## Ni2CuAl4 (I4/mmm)
HSE06 results
remark: without LO-TO splitting
highest optical phonon frequency at Γ: 386 1/cm

## monoclinic Nb5Sn (P2/m, No. 10)
PBEsol results
remark: doubtful: it relaxed to a cell whose proportions differ from the given one's by over 8%
V/N: 18.0 A^3/atom

## triclinic HfO5TeTiZr (P1, No. 1)
HSE06+D3(BJ) results
calculated E_g: 2.65 eV

## orthorhombic CdMnTe2 (Pmm2, No. 25)
HSE06 results
remark: not the ground state
calculated E_g: 1.59 eV
experimental value: CdMnTe2 (alloy, F-43m): band gap = 2.2 eV (293 K, optical absorption edge)

## rhombohedral Ga3InN4 (R3m, No. 160)
PET-OMat-S (machine-learned potential) results
remark: without LO-TO splitting
highest optical phonon frequency at Γ: 682 1/cm

## orthorhombic AlS4W (Cmmm, No. 65)
PBEsol results
remark: without LO-TO splitting
highest optical phonon frequency at Γ: 437 1/cm

## tetragonal Ag3La4Zn (P4/mmm, No. 123), at p = 4 GPa
r²SCAN results
a-axis length: 3.732 angstrom
c: 14.75 angstrom
mass per unit volume: 7.635 g cm⁻³
average nearest-neighbor distance: 3.206 angstrom
smallest first-neighbour distance of lanthanum: 3.164 angstrom
distance from lanthanum to the furthest atom in its first coordination sphere: 3.760 angstrom

## 3R-niobium diselenide
optB88-vdW results
DOS within ~0.2 eV of E_F: 1.001 states/eV per atom
average v_F: 2.175 10⁵ m/s

## orthorhombic AlCo3W2 (Cmmm, No. 65), -3.6% biaxial (001) strain at constant perpendicular cell length
PET-OMat-S (machine-learned potential) results
remark: without LO-TO splitting
highest optical phonon frequency at Γ: 481 1/cm

## monoclinic C2Ge3Si5 (Cm, No. 8)
LDA results
ΔE_f: 0.18 eV atom⁻¹

## tetragonal Co4Zn (I4/m, No. 87), at p = 12 GPa
r²SCAN results
magnetic moment per atom: 1.36 μB/atom

## Pt2NiAl3 (R3m), -0.5% biaxial strain in the (11-20) plane
SevenNet-l3i5 (machine-learned potential) results
remark: without LO-TO splitting
highest optical phonon frequency at Γ: 297 1/cm

## Zn7Se4S2Te (Cm), +5.4% shear strain between [001] and [010]
HSE06 results
calculated E_g: 1.83 eV

## cubic AlMoNiRu (F-43m, No. 216)
WC results
magnetic moment per atom: 0.18 μB/atom

## matlockite-type FISr
G0W0+BSE results
index of refraction at 589 nm (excitons included): 1.873

## monoclinic BrIRb (C2/m, No. 12)
MACE-MPA-0 (machine-learned potential) results
V/N: 49.4 A^3/atom

## trigonal Be3S5SeZn3 (P3m1, No. 156), +2% biaxial (0001) strain at constant perpendicular cell length
MGGAC results
calculated smallest direct gap: 3.501 eV

## hexagonal AgGaMn (P6_3/mmc, No. 194), with the lattice vectors of MnCuGa
HSE06 results
calculated E_g: 0.00 eV

## TaV2C2 (R-3m)
MACE-MPA-0 (machine-learned potential) results
C44: 100.2 GPa
VRH Poisson's ratio: 0.287
isotropic aggregate V_P: 6.754 km/s
S-wave velocity of the polycrystalline material: 3.691 km/s
θ_D^el: 551.2 K

## Rb4HCl2Br (P2/m), +1% uniaxial strain along [100]
r²SCAN results
strain energy E_s: 0.173 meV atom⁻¹
uniaxial stress (+ tensile, − compressive): 0.154 GPa

## rhombohedral CdHg3S5Zn (R3m, No. 160), at p = 1.5 GPa
GW (G0W0 from r2SCAN) results
calculated E_g: 0.77 eV

## orthorhombic Co4Ga2InMn (Pmmm, No. 47)
SevenNet-l3i5 (machine-learned potential) results
remark: doubtful: it relaxed to a cell whose proportions differ from the given one's by over 8%
modulus of rigidity (Hill average): 49.47 GPa
VRH Young's modulus: 135.5 GPa
VRH Poisson's ratio: 0.369
isotropic aggregate V_P: 5.228 km/s
S-wave velocity of the polycrystalline material: 2.381 km/s
θ_D^el: 340.2 K

## rhombohedral Al2As5B2In (R3m, No. 160), +3.38% [11-20]/[0001] shear strain
r²SCAN results
strain energy E_s: 3.035 meV atom⁻¹
tangential stress: 1.422 GPa

## NiAl2 (P-62m)
MS-B86bl results
ΔE_f: -0.45 eV atom⁻¹

## trigonal Al2C4Nb3Ti3 (P-3m1, No. 164)
HSE06 results
calculated E_g: 0.00 eV

## Zr2Ir3Cd2 (R-3m)
HSE06 results
ΔE_f: -0.64 eV atom⁻¹

## tetragonal B2InN2P (I-4m2, No. 119)
PET-OMAD-S (machine-learned potential) results
bulk elastic modulus: 179 GPa

## rhombohedral LaNiSiZn (R3m, No. 160)
PBEsol results
bulk elastic modulus: 94 GPa

## manganese aluminum boride MAB phase, under biaxial strain of +2% in the (001) plane
MACE-MPA-0 (machine-learned potential) results
strain energy E_s: 9.211 meV atom⁻¹
mean biaxial stress (tension positive): 7.916 GPa

## rhombohedral Ni2PtSe6 (R-3, No. 148)
HSE06+D3(BJ) results
calculated E_g: 0.00 eV

## rhombohedral Si3Sn (R3m, No. 160)
PBEsol results
remark: doubtful
c-axis lattice thermal conductivity at 300 K: 34.03 W m-1 K-1

## KCu3Se2 (P-3m1), on the lattice of RbCu3Se2
GW (G0W0 from r2SCAN) results
calculated smallest direct gap: 2.024 eV